DFT results

crystal  space group  system  theory  result  observed
spinel V2AlO4  #227  -  r²SCAN  total magnetic moment per atom 0.7 Bohr magnetons per atom  -
CdBaF4  #166  -  PET-MAD-S 1.6 (machine-learned potential)  cell volume per atom 16 Å³/atom  -
Ge2Au2Te5  #164  -  HSEsol  calculated bandgap energy 0.0 eV  -
α-SnCsI3  #221  uniaxial strain ε = +2% along [001]  SevenNet-l3i5 (machine-learned potential)  cell volume per atom 50 Å³/atom  unstrained SnCsI3 (Pnma): volume = 43.59 Å³/atom (300 K, diffraction)
ordered Si0.5Ge0.5  #156  +2% biaxial strain parallel to (0001)  GGA-PBEsol  ΔE vs. the undeformed cell 10.16 meV/atom; avg. in-plane stress (+ = tension) 3.676 GPa  -
ordered W0.375Mo0.625N  #164  -  PET-OMat-S (machine-learned potential)  incompressibility 361 GPa  -
W2Si  #140  in the Ta2Si lattice  GGA-PBEsol  calculated bandgap energy 0.0 eV  -
In2GaN2Sb  Imm2  -  PET-OMat-S (machine-learned potential)  cell volume per atom 20 Å³/atom  -